Simulation summary

Formula & Space group & Case & Theory & Remark & Result & experiment \\
\hline
Al1 Sc2 Zn3 & P6$_{3}$/mmc, no. 194 & - & vdW-DF3-opt1 & - & density of states within about 0.4 eV of the Fermi level 0.795 states/eV per atom & - \\
Cr1 Si2 Ti5 & P$\bar{4}$m2, no. 115 & - & MS1 & doubtful: it includes the strain energy of another functional's geometry & energy of formation -0.28 eV per atom & - \\
Fe2PVO7 & - & (010) film, about 8 Å thick ({11-20} on the underlying hexagonal axes) & HSE06 & doubtful: this k-mesh is coarse for a metal & electron affinity 4.05 eV & - \\
Ba3 K1 Nb4 O12 & P4/mmm, no. 123 & N$_\text{O}$ (site 3 of 3), on 1 of 24 sublattice sites & SevenNet-0 (machine-learned potential) & - & substitution energy 2.83 eV & - \\
Ag3 Zr4 (100) surface & I4/mmm, no. 139 & slab thickness = 8.4 Å & LDA & doubtful: it includes the strain energy of another functional's geometry & surface energy 1.98 J/m² & - \\
S3 Sn2 & P2$_{1}$/m, no. 11 & two-dimensional (2D) nanosheet, 2 monolayers & LDA & - & ionization potential 5.70 eV & S3 Sn2 (Pnma): ionisation energy = 4.66 eV (single crystal, XPS valence band edge and secondary electron cutoff) \\
K2 Li2 S1 Se1 & P4mm, no. 99 & neutral S$_\text{Se}$, 24 atoms per supercell & r2SCAN & - & mean outward shift of the defect site's first shell of neighbours -0.052 Å; largest shift of a host atom 0.053 Å & - \\
Co2 Rb1 Se2 (101) surface & I4/mmm, no. 139 & slab thickness = 3.7 Å & r2SCAN & - & net moment 0.86 μB per atom & - \\
K3 O4 V1 (100) surface & I$\bar{4}$2m, no. 121 & slab thickness = 5.6 Å & PBEsol & - & calculated band gap 2.87 eV & - \\
Pd3Au8 & C2/m & neutral Pd vacancy (next to 11 Au and 1 Pd), 33-atom cell, Au-rich & HSE06 & doubtful: it includes the strain energy of another functional's geometry & defect formation energy 0.62 eV & - \\
Cu6 In2 Sb1 Sn1 & Pmm2, no. 25 & - & OFR2 & - & density of states within about 0.4 eV of the Fermi level 0.308 states/eV per atom & - \\
Mg1 Pb2 Se5 Sn2 (010) surface & Imm2, no. 44 & slab thickness = 12.0 Å & LAK & - & calculated smallest direct gap 1.356 eV & - \\